Simulation summary

According to WC, paraelectric LiNbO3 [R-3c] has an enthalpy of formation of -2.8 eV/atom. Experimentally, LiNbO3 (R3c) has a formation enthalpy of -1338 kJ/mol. At the rev-vdW-DF2 level, a two-dimensional structure of monoclinic Br1 Cd1 I3 Sn1 [Cm] (1 monolayer) shows a theoretical Eg of 1.8 eV. According to MACE-MPA-0 (machine-learned potential), Mo2CrWB16 [P-1] has a cell volume per atom of 8 Å^3/atom. According to LDA, a two-dimensional structure of Ga2 In2 S1 Se1 Te2 (remark: doubtful: it includes the strain energy of another functional's geometry) has a mixing enthalpy ΔH_mix with respect to InGaSeTe and InGaSTe in the same 2D structure of -0.804 meV/atom. At the r2SCAN level, the (100) facet of orthorhombic C2 Ru1 [Pmmn] (5.1 Å thick) (remark: doubtful: the cells may differ in a second way, such as a distortion that only some of them made, so their differences needn't come from the stated change) shows a density of states within about 0.2 eV of the Fermi energy of 0.587 states/eV per atom. At the r2SCAN+D3(BJ) level, NbMo2ReS8 [Pmm2] shows a density of states within about 0.4 eV of the Fermi energy of 0.359 states/eV per atom. According to r2SCAN, the (001) facet of MgO (magnesium monoxide) (12.6 Å thick) has a theoretical Eg of 4.3 eV. In experiments on bulk MgO (Fm-3m), the band gap is 7.83 eV. At the optB88-vdW level, GeSi2C2Sn [P3m1] shows a density of states within about 0.4 eV of the Fermi energy of 0.124 states/eV per atom. At the r2SCAN level, the (001) facet of rocksalt lead monosulfide (6.0 Å thick) shows an ionisation energy of 4.7 eV. In the lab, PbS (Fm-3m) shows an ionisation energy of 5 eV (photoemission threshold). At the PBE+D3(BJ) level, a sheet of rhombohedral BiI3 [R-3] (4 layers) shows an ionisation energy of 6.3 eV. Measurements on BiI3 (R-3) find an ionisation energy of 6.3 eV (film, ultraviolet photoelectron spectroscopy). According to PBE, a neutral Sc vacancy (VSc) (site 1 of 2) in monoclinic ordered Sc0.8In0.2N [C2/m] (30-atom host supercell) has a mean radial shift ⟨Δr⟩ of the defect's first neighbours (negative if inward) of 0.157 Å and a largest host-atom relaxation distance of 0.162 Å. According to PBEsol, a substitutional Si impurity at the Ga site (SiGa) in trigonal Al2 Ga3 In1 Sb6 [P31m] (sublattice concentration 1/9) has a lattice parameter a of 7.585 Å, a length of lattice vector c of 7.163 Å, a mean dopant–neighbour distance over the 4 closest atoms of 2.634 Å and a relative change in volume per atom of 0.042 %. At the MACE-MPA-0 (machine-learned potential) level, a substitutional C impurity at the N site (CN) in B1 scandium(III) nitride (sublattice concentration 1/16) shows a substitutional energy of 3.5 eV. At the RPBE level, trigonal Co2 Nb5 S12 Ta1 [P321] shows a theoretical Eg of 0.0 eV. According to PBEsol, Zn substituting for Ga in monoclinic InGaO3 [C2/m] (25% Zn) has a theoretical largest energy gap near the Fermi level of 1.514 eV and a theoretical electronic gap between occupied and empty levels of 0.000 eV. In experiments on undoped InGaO3 (β-Ga2O3 type, C2/m), the band gap is 3.3 eV (approximate). At the PBE level, neutral Ga on the In site (GaIn) (site 1 of 2) in trigonal Al3 Ga1 In2 N6 [P3m1] (relative to the pure elements, supercell of 36 atoms) shows a formation energy of -1.6 eV.